Simulation summary

| compound | symmetry | case | theory | remark | result | measured |
|---|---|---|---|---|---|---|
| RbCd₄As₃ | R-3m | (11-20) surface, 4.5 Å slab | PBE | - | calculated Eg^dir 1.267 eV | - |
| molybdenum monoarsenide | I4₁md | phosphorus on the arsenic site (P_As), biaxial ε∥ = +0.5% on (001), 10% P | PBE | - | mean density of states in a window of roughly ±0.4 eV centred on EF 0.636 states/eV per atom | - |
| YNbO4 | P2/c | (001) surface, 5.3 Å film | PBE | - | calculated band-gap energy 4.1 eV | bulk YNbO4 (monoclinic fergusonite, C2/c): band gap = 4.56 eV (powder, 300 K, diffuse reflectance) |
| BO₂N | Pmm2 | nanosheet, 1 monolayer | PBE+D3(BJ) | doubtful | IP 7.5 eV | - |
| cubic barium chloride | - | (110) surface, 7.7 Å slab | PBE | - | calculated band-gap energy 4.5 eV | - |
| Li4Sn3GeN4O4 | P1 | - | PBEsol | - | heat of formation -1.1 eV/atom | - |
| W₂MoCrN₄ | Cm | (010) surface, 5.7 Å slab | PBE | doubtful | calculated band-gap energy 0.0 eV | - |
| ordered Ba₀.₅Ca₀.₅TiO₃ | P4mm | neutral oxygen vacancy defect (v_O) (site 3 of 4), 30-atom host supercell, chemical potentials taken from the elemental phases | r²SCAN+rVV10 | doubtful: it includes the strain energy of another functional's geometry | E_form 6.0 eV | - |
| RhAl₃ | P4/mmm | (110) surface, 4.0 Å slab | LDA | - | work function φ 4.6 eV | - |
| Na₂Au | I4/mcm | (101) surface, 6.5 Å slab | vdW-DF-cx | - | mean density of states in a window of roughly ±0.2 eV centred on EF 0.308 states/eV per atom | - |
| W₃S₅Te | Cm | nanosheet, 1 monolayer | PBE+D3(BJ) | doubtful | IP 5.0 eV | - |
| gallium phosphide | - | (110) surface, 5.8 Å slab | PBEsol | - | average nearest-neighbor distance 2.339 Å; film thickness (nucleus to nucleus) 4.272 Å; minimum interatomic distance 2.323 Å | - |